Calculated properties

Within a Pourbaix diagram (r²SCAN, with tabulated energies of ions and oxides), orthorhombic ZnSr₂F₆ in Cmce is found to have a maximum fraction of atoms other than O and H dissolved or released as gas at pH 5 to 9 and 0.6 to 1 V of 100 %, a volume of solid oxygen-containing products normalised to the starting compound's volume, at its greatest Pourbaix instability between pH 5 and 9 and between 0.6 and 1 V of 0.2, a highest energy above the Pourbaix hull in the window pH 5 to 9, 0.6 V to 1 V of 0.28 eV atom⁻¹ and a decimal logarithm of the peak solubility in mol/kg for 5 ≤ pH ≤ 9 and 0.6 V ≤ E ≤ 1 V of 0.00.